DFT results

Within hybrid DFT (HSE06), sodium iodide (NaI) (F-43m) is found to have a theoretical bandgap of 4.8 eV. Experiment gives NaI (Fm-3m) a band gap of 5.9 eV (300 K, Tl-activated scintillator). Within r2SCAN+rVV10, SrEu(CO<sub>3</sub>)<sub>2</sub> (R-3) (remark: the magnetic order is undecided) is found to have a magnetic moment of 0.7 μ_B/atom. Within DD-r2SCANH with spin-orbit coupling, Cd<sub>2</sub>TaO<sub>3</sub>(BO<sub>3</sub>) (Cmcm) is found to have a lowest direct band-to-band transition energy minus band gap in DD-r2SCANH of 0.07 eV. Within DFT (r2SCAN), Ba<sub>3</sub>Nb<sub>4</sub>O<sub>13</sub> (I4/mmm) is found to have an atomic volume of 14 Å³ per atom. ZrGeBr<sub>6</sub> (R-3) was studied in HSE06+D3, where its formation enthalpy equals -1.1 eV per atom. Fe2Si (P-3m1) was studied in DFT (r2SCAN), where its magnetic moment equals 0.0 μ_B/atom. Within hybrid DFT (HSE06), Ba<sub>2</sub>HfF<sub>8</sub> (Pnma) is found to have a theoretical bandgap of 9.2 eV. Within hybrid DFT (HSE06), Sr2ZnO2Cl2 (I4/mmm) is found to have a theoretical bandgap of 3.4 eV. In the lab, Sr2ZnO2Cl2 (I4/mmm) shows a band gap of 3.66 eV (powder, 295 K, diffuse reflectance). PaPd2In (P63/mmc) was studied in DFT (r2SCAN), where its theoretical bandgap equals 0.0 eV. Tl(PF<sub>6</sub>)Ar<sub>2</sub> (Fm-3m) was studied in DFT (r2SCAN), where its formation enthalpy equals -2.1 eV per atom. Within DFT-PBE, Ni3RhBe4 (Im-3m) is found to have a formation enthalpy of -0.5 eV per atom. Within r2SCAN+rVV10, NaInI4 (P21/c) is found to have a formation enthalpy of -0.9 eV per atom.